Calculated properties

pyrochlore-type Sc2Si2O7, (111) biaxial strain, ε = -3%
functional: MACE-MPA-0 (machine-learned potential)
energy relative to the unstrained cell: 22.75 meV/atom
mean in-plane stress, positive in tension: -13.34 GPa

Mn3Si (Fm-3m)
functional: HISS
computed band gap: 0.00 eV
lab value: band gap = 0 eV (a metal, no gap)

BaMgH2O2At2 (Cm)
functional: PET-MAD-S 1.6+D3(BJ) (machine-learned potential)
remark: doubtful: it relaxed to a cell whose proportions differ from the given one's by over 8%; without LO-TO splitting
top optical phonon: 3653 cm⁻¹

Zn5S3Te2 (C2)
functional: SOGGA11
energy of formation: -0.51 eV per atom

BaSr2Te3 (#164)
functional: r²SCAN50
computed band gap: 4.48 eV

AuPAs (#156)
functional: rMS-RPBEl
density of states within about 0.2 eV of the Fermi level: 0.392 states/eV per atom

ZrNbGe2Sb2 (#99)
functional: PET-OMat-S (machine-learned potential)
volume: 20.4 Å³ per atom

LaAg4Si2 (#139)
functional: r2SCAN
density: 7.785 g/cm³
mean distance to the nearest neighbour: 2.775 Å
lattice constant a: 7.014 Å
lattice constant c: 5.434 Å
mean distance from the Si site to its 10 nearest neighbours: 2.846 Å

In4GaP3As2 (#160), uniaxial strain ε = -1.5% along [11-20]
functional: PBEsol
remark: without LO-TO splitting
top optical phonon: 328 cm⁻¹

Sr3SnSe4 (Cmmm)
functional: r2SCAN
computed smallest direct gap: 2.177 eV

Be3Hg2Se3Te2 (#8)
functional: r2SCAN
computed smallest direct gap: 0.769 eV

Nb2AlC (Cm)
functional: PBEsol
volume: 14.3 Å³ per atom

In2Ga2P3As (#35)
functional: PBEsol
energy of formation: -0.26 eV per atom

PdIn (#221), (111) biaxial strain, ε = -2%
functional: PBEsol
density of states within about 0.2 eV of the Fermi level: 0.335 states/eV per atom
mean Fermi velocity: 10.36 10⁵ m/s
energy relative to the unstrained cell: 9.960 meV/atom
mean in-plane stress, positive in tension: -4.743 GPa

CaZrSn2O7 (#5), cell parameters taken from CaZrTi2O7
functional: r2SCAN
mean distance to the nearest neighbour: 1.963 Å
mean distance from the Sn site to its 4 nearest neighbours: 1.937 Å

Ga2AlBP4 (#111), cell parameters taken from Ga2AlBAs4
functional: LDA
computed smallest direct gap: 1.161 eV

Ga2Al3P5 (#160), at 4 GPa
functional: Hartree-Fock
computed smallest direct gap: 9.151 eV

Zr3In3Al2 (#189)
functional: vdW-DF3-opt2
volume: 20.8 Å³ per atom

WAl2 (#63)
functional: r2SCAN
lowest optical phonon at the zone centre (negative if imaginary): 129.1 cm⁻¹

BaNiO3 (#186), uniaxial strain ε = +2.4% along [1-100]
functional: PBEsol
remark: doubtful
mean electronic relative permittivity: 6.265
long-wavelength refractive index (mean over directions): 2.503

YRu2GeSi (#107), (001) biaxial strain, ε = +3%
functional: r2SCAN
energy relative to the unstrained cell: 27.88 meV/atom
mean in-plane stress, positive in tension: 8.513 GPa

CuBSSe (#9)
functional: AFQMC
cohesive energy: 4.183 eV/atom

HfAl5 (#65)
functional: r²SCAN-L
density of states within about 0.2 eV of the Fermi level: 0.540 states/eV per atom

In2H2O2SeS (#6)
functional: r²SCAN+D4
remark: doubtful: it includes the strain energy of another functional's geometry
energy of mixing from InHOSe and InHOS in the P21/m structure: 5.187 meV/atom